{"compound": "WSSe", "space_group": "P-3m1", "system": "sheet, 4 layers", "method": "HSE06@PBE", "electron affinity (EA) [eV]": 3.24}
{"compound": "germanium telluride", "system": "thin film exposing the (11-20) face, about 10 Å thick, with Pb for the outermost Ge", "method": "RPBE", "electron affinity (EA) [eV]": 3.56}
{"compound": "tetragonal LaSi2TaO8", "space_group": "No. 119", "system": "(100) slab, 6.9 Å film", "method": "PBE", "electron affinity (EA) [eV]": 4.13}
{"compound": "Ga3P2As", "space_group": "P3m1", "system": "(11-20) surface, 3.9 Å film", "method": "HSE06@PBE", "electron affinity (EA) [eV]": 3.42}
{"compound": "clausthalite (lead selenide)", "system": "(110) slab, 4.4 Å film", "expt.": "PbSe (Fm-3m): electron affinity = 4.2 eV", "method": "HSE06", "electron affinity (EA) [eV]": 3.03}
{"compound": "rock salt sodium bromide", "system": "(110) slab, 6.4 Å film", "expt.": "NaBr (Fm-3m): electron affinity = 0.4 eV (experimental parameter quoted from the review by Poole et al.)", "method": "PBE+D4", "electron affinity (EA) [eV]": 2.35}
{"compound": "monoclinic zirconia", "system": "(010) slab, 10.4 Å film", "expt.": "ZrO2 (phase not stated): electron affinity = 2.5 eV", "method": "HSE06@PBE", "electron affinity (EA) [eV]": 1.30}
{"compound": "diamond cubic Si", "space_group": "Fd-3m", "system": "(111) surface, 18.9 Å film, hydrogen-capped", "method": "r2SCAN", "electron affinity (EA) [eV]": 3.81}
{"compound": "CrSBr", "space_group": "Pmmn", "system": "sheet, 2 layers", "method": "SCAN", "electron affinity (EA) [eV]": 5.18}
{"compound": "PbCdSSe", "space_group": "R3m", "system": "(11-20) surface, 4.2 Å film", "method": "HSE06", "electron affinity (EA) [eV]": 3.14}
{"compound": "rhombohedral ordered GaTe0.5Se0.5", "space_group": "No. 160", "system": "nanosheet, 2 layers", "method": "PBE+D3(BJ)", "remark": "doubtful", "electron affinity (EA) [eV]": 4.49}
{"compound": "tetragonal YSc4N5", "space_group": "No. 87", "system": "(001) slab, 6.8 Å film", "method": "r2SCAN", "electron affinity (EA) [eV]": 2.87}
{"compound": "rhombohedral B2AsSb", "space_group": "No. 160", "system": "(11-20) slab, 3.5 Å film", "method": "rSCAN", "electron affinity (EA) [eV]": 4.11}
{"compound": "tetragonal cadmium indium selenide", "space_group": "No. 121", "system": "(101) slab, 5.3 Å film", "method": "PBEsol", "electron affinity (EA) [eV]": 4.62}
{"compound": "δ-zinc chloride", "system": "(100) slab, 12.8 Å film", "method": "PBEsol", "electron affinity (EA) [eV]": 3.94}
{"compound": "hexagonal ordered Si0.5Ge0.5", "space_group": "No. 187", "system": "(11-20) slab, 7.8 Å film, hydrogen-capped", "method": "PBE", "electron affinity (EA) [eV]": 3.25}
{"compound": "chalcopyrite copper gallium diselenide", "system": "(110) slab, 17.7 Å film", "expt.": "CuGaSe2 (I-42d): electron affinity = 4 eV", "method": "HSE06", "electron affinity (EA) [eV]": 3.93}
{"compound": "α-sodium aluminate", "system": "(11-20) slab, 8.6 Å film", "method": "HSE06", "electron affinity (EA) [eV]": 1.61}
{"compound": "GaTeCl", "space_group": "Pnnm", "system": "sheet, 1 layer", "method": "PBE+D3(BJ)", "electron affinity (EA) [eV]": 4.20}
{"compound": "Rb2PdC2", "space_group": "P-3m1", "system": "(11-20) surface, 5.3 Å film", "method": "r2SCAN", "electron affinity (EA) [eV]": 0.42}
{"compound": "monoclinic Sn2ZnO3", "space_group": "No. 12", "system": "(100) slab, 13.3 Å film", "method": "r2SCAN", "electron affinity (EA) [eV]": 2.94}
{"compound": "rock salt magnesium selenide", "system": "(001) slab, 8.2 Å film", "method": "PBEsol", "electron affinity (EA) [eV]": 3.54}
{"compound": "rhombohedral hafnium nitride iodide", "space_group": "No. 166", "system": "nanosheet, 1 layer", "method": "PBE", "electron affinity (EA) [eV]": 3.89}
{"compound": "tetragonal Cd3Hg2SeTe4", "space_group": "No. 119", "system": "(100) slab, 7.0 Å film", "method": "WC", "electron affinity (EA) [eV]": 3.90}